Compound & Symmetry & System & Theory & Remark & Result & experimental value \\
\hline
tetra-auricupride (AuCu) & - & Si incorporated on the Au sublattice, sublattice concentration 1/16 & DFT-HSE06 & doubtful: it relaxed to a cell whose proportions differ from the given one's by over 8% & substitutional energy 0.48 eV & - \\
Sc$_3$Fe$_4$Ge$_2$Si$_2$ & Immm & neutral Sc antisite on the Ge site, supercell size: 33 atoms, reference: pure elements & vdW-DF2 & not the ground state; doubtful: it includes the strain energy of another functional's geometry & defect formation energy 1.65 eV & - \\
Pt2NiCuAl6 & Cm & Zn substituting for Pt (next to 8 Al, 2 Cu and 1 Pt), 1 in 6 & DFT-r2SCAN & doubtful & substitutional energy 2.97 eV & - \\
SrCa2Au & Pnma & (010) surface, 14.9 Å film & DFT-PBEsol & - & surface energy 0.49 J m-2 & - \\
Zr$_2$VS$_4$Te$_2$ & Cm & neutral vanadium antisite on the Zr site (4-fold site), periodic cell with 27 atoms & r²SCAN+D3(BJ) & - & mean radial shift ⟨Δr⟩ of the defect's first neighbours (negative if inward) -0.127 Å; largest host-atom relaxation distance 0.234 Å & - \\
B$_5$As$_3$Sb$_2$ (100) & C2 & 15.7 Å thin film & DFT-HSE06 & - & EA 4.89 eV & - \\
Th3N4 & R-3m & neutral Th vacancy (6-fold site), 28-atom cell & optB88-vdW & doubtful & net spin magnetisation per cell 0.307 μB; maximum local spin moment 0.023 μB & - \\
ZrTiMo2Si4 & Pmm2 & neutral O interstitial, 32-atom cell & optPBE-vdW & - & electronic density of states near the Fermi level (within about 0.4 eV) 0.652 states/eV per atom & - \\
Ti$_2$CO & - & (110) film, t ≈ 8 Å, outermost Ti atoms replaced with Ni & DFT-r2SCAN & - & work function 5.20 eV & - \\
TaPtAl & F-43m & (110) surface, 19.1 Å film & WC & doubtful: it includes the strain energy of another functional's geometry & surface energy 2.72 J m-2 & - \\
tetragonal antiperovskite Li$_2$HOCl & - & neutral H vacancy, periodic cell with 40 atoms & r²SCAN+D3(BJ) & - & net spin magnetisation per cell 1 μB; maximum local spin moment 0.821 μB & - \\
Sr$_3$CaS$_4$ (110) & P4/mmm & 14.7 Å thin film & r²SCAN+D3(BJ)-ATM & - & theoretical electronic band gap 2.89 eV & - \\
Bi2Se2Te & R3m & - & r²SCAN+D3(BJ) & - & reciprocal of the direction-averaged inverse hole effective mass 0.292 m_0 & - \\
RuRh$_8$ & - & (100) film, roughly 8 Å in thickness, a {110} face of the cubic parent, outermost rhodium substituted with nickel & DFT-HSE06 & doubtful & electronic density of states near the Fermi level (within about 0.2 eV) 0.532 states/eV per atom & - \\
Hf$_3$Si (111) & Pm-3m & 12.2 Å thin film & DFT-PBEsol & - & electronic density of states near the Fermi level (within about 0.2 eV) 0.998 states/eV per atom & - \\
Hf$_3$ZrRe$_8$ & P3m1 & - & PET-MAD-S 1.6 (machine-learned potential) & - & Hill shear modulus 50.90 GPa; E$_{VRH}$ 138.8 GPa; highest Γ-point phonon frequency of the simulation cell 227.8 cm⁻¹; E$_{mix}$ (ref. HfRe$_2$ and ZrRe$_2$, both P63/mmc) 1.390 meV per atom; VRH Poisson's ratio 0.363; isotropic aggregate V$_P$ 3.724 km s⁻¹ & - \\
ZrNiGe$_2$ & P4/nmm & neutral Zr antisite on the Ni site, periodic cell with 32 atoms & SG4 & - & electronic density of states near the Fermi level (within about 0.4 eV) 0.541 states/eV per atom & - \\
EuCo2P2 & I4/mmm & (100) surface, 7.6 Å film & DFT-PBEsol & - & theoretical electronic band gap 0.00 eV & bulk EuCo2P2 (I4/mmm): band gap = 0 eV (a metal, no gap) \\
willemite-II silicon nitride & - & neutral N vacancy, periodic cell with 28 atoms & DFT-PBEsol & - & net spin magnetisation per cell 1 μB; maximum local spin moment 0.098 μB & - \\
Cd$_4$Hg$_3$ZnS$_8$ & Pm & - & MS-PBEl & doubtful: it includes the strain energy of another functional's geometry & formation enthalpy -0.41 eV atom⁻¹ & - \\
CrCu$_8$ & I4/mmm & - & DFT-PBEsol & - & bulk modulus B$_0$ 159 GPa & - \\
PdNb$_2$Se$_6$ & C2/m & Sb incorporated on the Se sublattice (site 2 of 3), sublattice concentration 1/30 & HSE06+D3(BJ) & - & substitutional energy 1.79 eV & - \\
Zr$_2$TiS$_6$ & - & sheet & HISS & - & EA 5.25 eV & - \\
α-boron & R-3m & Be on a lattice site (6-fold site), with 8.33% beryllium & DFT-r2SCAN & - & net spin magnetisation per cell 0.959 μB; maximum local spin moment 0.247 μB & - \\
anatase titania & - & P incorporated on the Ti sublattice, sublattice concentration 1/10 & vdW-DF2 & doubtful & net spin magnetisation per cell 0.109 μB; maximum local spin moment 0.024 μB & - \\
KNaPdSe$_2$ & Cmc2$_1$ & - & DFT-PBEsol & - & formation enthalpy -0.84 eV atom⁻¹ & - \\
AuCuIn$_4$ & P4/mmm & neutral Au antisite on the Cu site, periodic cell with 24 atoms & DFT-r2SCAN & - & mean radial shift ⟨Δr⟩ of the defect's first neighbours (negative if inward) 0.083 Å; largest host-atom relaxation distance 0.083 Å & - \\
YSc$_4$Pd$_5$ (101) & P4/mmm & 6.5 Å thin film & DFT-PBEsol & - & electronic density of states near the Fermi level (within about 0.2 eV) 0.806 states/eV per atom & - \\
Fe$_3$Ir (0001) & R-3m & 4.3 Å thin film & DFT-r2SCAN & doubtful: it includes the strain energy of another functional's geometry & surface energy 2.71 J m-2 & - \\
ZrCoGe (010) & Pnma & 3.9 Å thin film & DFT-HSE06 & doubtful & theoretical electronic band gap 0.27 eV & - \\
Ru4Rh & P-3m1 & (10-10) surface, 9.3 Å film & DFT-PBEsol & - & theoretical electronic band gap 0.00 eV & - \\
Pd$_5$Zn$_2$Si & Pbam & - & PET-OMAD-S (machine-learned potential) & - & lowest Γ-point phonon frequency excluding acoustic modes (imaginary reported as negative) 57.55 cm⁻¹ & - \\